Simulation summary

Li₂HgSnTe₄ in I-42m / HSE / theoretical widest band gap in the vicinity of the Fermi level 1.245 eV / theoretical electronic gap between occupied and empty levels 1.245 eV
Ag₂HgSiS₂Se₂ in C2, oxygen dopant on a sulfur site, 1/8 substitution / r²SCAN / theoretical widest band gap in the vicinity of the Fermi level 0.632 eV / theoretical electronic gap between occupied and empty levels 0.632 eV
AgAlSiO₄ in I-4, boron dopant on a silicon site, 1/5 substitution / HSE / theoretical widest band gap in the vicinity of the Fermi level 3.292 eV / theoretical electronic gap between occupied and empty levels 0.315 eV / M_tot per cell 1 μB / largest local spin magnetic moment μ_spin 0.126 μB
CsFeMo2O8 in P-3 / HSE (remark: not the ground state) / theoretical widest band gap in the vicinity of the Fermi level 3.765 eV / theoretical electronic gap between occupied and empty levels 3.765 eV / largest local spin magnetic moment μ_spin 4.207 μB
post-perovskite MgGeO₃ in Cmcm, gallium dopant on a magnesium site, 1/6 substitution / DD-RSH-CAM (remark: doubtful: the moment doesn't fit the electron count, so bands are partly filled on this k-mesh) / theoretical widest band gap in the vicinity of the Fermi level 3.555 eV / theoretical electronic gap between occupied and empty levels 0.000 eV / M_tot per cell 0.750 μB / largest local spin magnetic moment μ_spin 0.398 μB [expt.: undoped MgGeO3 (Pbca): optical gap 5.68 eV (polycrystal, 295 K, diffuse reflectance)]
Cd₃STe₂ in P1, phosphorus dopant on a tellurium site (site 1 of 4), 1/8 substitution / PBEsol+D3(BJ) / theoretical widest band gap in the vicinity of the Fermi level 0.252 eV / theoretical electronic gap between occupied and empty levels 0.000 eV
chalcopyrite CuAlSe₂, titanium dopant on a copper site, 1/10 substitution / r²SCAN+D3(BJ) (remark: doubtful: the moment doesn't fit the electron count, so bands are partly filled on this k-mesh) / theoretical widest band gap in the vicinity of the Fermi level 0.756 eV / theoretical electronic gap between occupied and empty levels 0.000 eV [expt.: undoped CuAlSe2 (I-42d): band gap 2.74 eV (single crystal, 77 K, photoreflectance A exciton)]
Rb₂NaLiTe₂ in P-4m2 / GGA-PBEsol / theoretical widest band gap in the vicinity of the Fermi level 2.116 eV / theoretical electronic gap between occupied and empty levels 2.116 eV
Ga₆PAs₄Sb in Pmm2, tellurium dopant on an arsenic site (site 3 of 4), 1/8 substitution / HSE / theoretical widest band gap in the vicinity of the Fermi level 0.710 eV / theoretical electronic gap between occupied and empty levels 0.000 eV
Mg3Al2GeO8 in Cm / GGA-PBEsol / theoretical widest band gap in the vicinity of the Fermi level 2.828 eV / theoretical electronic gap between occupied and empty levels 2.828 eV
YScInN₃ in P2/m, neutral interstitial nitrogen, 24-atom supercell / GGA-PBEsol / theoretical widest band gap in the vicinity of the Fermi level 0.333 eV / theoretical electronic gap between occupied and empty levels 0.000 eV
RbTlS₂O₈ in R32, vanadium dopant on a sulfur site, 1/8 substitution / HSE (remark: doubtful: the run may have ended in a false, metastable or unconverged electronic or spin state) / theoretical widest band gap in the vicinity of the Fermi level 3.549 eV / theoretical electronic gap between occupied and empty levels 0.000 eV / largest local spin magnetic moment μ_spin 0.352 μB
β-Al₂TiO₅, iron dopant on an aluminum site, 1/12 substitution / HSE / theoretical widest band gap in the vicinity of the Fermi level 4.021 eV / theoretical electronic gap between occupied and empty levels 4.021 eV / M_tot per cell 5 μB / largest local spin magnetic moment μ_spin 4.081 μB
Cu₂ZnSnS₄ in I-42m, palladium dopant on a tin site, 1/4 substitution / HSE / theoretical widest band gap in the vicinity of the Fermi level 0.525 eV / theoretical electronic gap between occupied and empty levels 0.000 eV
Sc₂GaAl₅N₈ in Cm / HSE / theoretical widest band gap in the vicinity of the Fermi level 4.763 eV / theoretical electronic gap between occupied and empty levels 4.763 eV
MgSc2MoO6 in R3, Bi substituting for Mg, 1 in 4 / GGA-PBEsol / theoretical widest band gap in the vicinity of the Fermi level 0.352 eV / theoretical electronic gap between occupied and empty levels 0.000 eV
Mn₂VPO₇ in Cm, neutral lithium interstitial defect, 33-atom supercell / RS-DDH / theoretical widest band gap in the vicinity of the Fermi level 2.438 eV / theoretical electronic gap between occupied and empty levels 2.438 eV / M_tot per cell 31 μB / largest local spin magnetic moment μ_spin 4.586 μB
Sr₂ZrTiO₆ in C2/m, neutral titanium-on-strontium antisite defect, 30-atom supercell / r²SCAN / theoretical widest band gap in the vicinity of the Fermi level 2.629 eV / theoretical electronic gap between occupied and empty levels 0.000 eV
BaSr₃Zr₄O₁₂ in Pm, neutral oxygen vacancy (site 3 of 8), 40-atom supercell / r²SCAN+rVV10 / theoretical widest band gap in the vicinity of the Fermi level 3.331 eV / theoretical electronic gap between occupied and empty levels 0.747 eV
Ga₃As₂Sb in P2₁ / HSE / theoretical widest band gap in the vicinity of the Fermi level 0.839 eV / theoretical electronic gap between occupied and empty levels 0.839 eV
Mg2ZrTiO6 in P4mm, V substituting for Ti, 1 in 4 / DD-RSH-CAM (remark: doubtful) / theoretical widest band gap in the vicinity of the Fermi level 7.365 eV
Ba₃SrNb₂O₉ in P-3m1 / HSE / theoretical widest band gap in the vicinity of the Fermi level 4.567 eV / theoretical electronic gap between occupied and empty levels 4.567 eV
MgHg₂ZnTe₄ in R3m / HSE / theoretical widest band gap in the vicinity of the Fermi level 0.741 eV / theoretical electronic gap between occupied and empty levels 0.741 eV
chalcopyrite AgAlSe₂ / HSE / theoretical widest band gap in the vicinity of the Fermi level 2.312 eV / theoretical electronic gap between occupied and empty levels 2.312 eV [expt.: band gap 2.55 eV (chalcopyrite)]
InGa3P3Sb in P3m1 / HSE12s / theoretical widest band gap in the vicinity of the Fermi level 0.379 eV / theoretical electronic gap between occupied and empty levels 0.379 eV
In₃Al₃PAs₅ in Pm / HSE / theoretical widest band gap in the vicinity of the Fermi level 1.433 eV / theoretical electronic gap between occupied and empty levels 1.433 eV
C₃NH₅Br, two-dimensional structure / sX-LDA / theoretical widest band gap in the vicinity of the Fermi level 4.875 eV / theoretical electronic gap between occupied and empty levels 4.875 eV
CaAl₂O₄ in P2₁/m / B3PW91 / theoretical widest band gap in the vicinity of the Fermi level 7.245 eV / theoretical electronic gap between occupied and empty levels 7.245 eV
Cs₇Fe₄F₁₅ in P2₁/c / PBEsol+SOC / theoretical widest band gap in the vicinity of the Fermi level 1.133 eV / theoretical electronic gap between occupied and empty levels 0.065 eV
2H-SnS₂, lithium dopant on a tin site, doped with 16.7% lithium / r²SCAN / theoretical widest band gap in the vicinity of the Fermi level 0.726 eV / theoretical electronic gap between occupied and empty levels 0.000 eV [expt.: undoped SnS2 (P-3m1): band gap 2.28 eV (single crystal, XPS and inverse photoemission)]
CaZnAsH in R-3m, neutral H vacancy, 56-atom cell / RS-DDH / theoretical widest band gap in the vicinity of the Fermi level 0.690 eV / theoretical electronic gap between occupied and empty levels 0.690 eV / M_tot per cell 1 μB / largest local spin magnetic moment μ_spin 0.100 μB
ReI₃ in P2₁/m / LC-ωPBE (remark: doubtful: the cells may be in different spin or electronic states, so their differences needn't come from the stated change) / theoretical widest band gap in the vicinity of the Fermi level 5.387 eV / theoretical electronic gap between occupied and empty levels 5.387 eV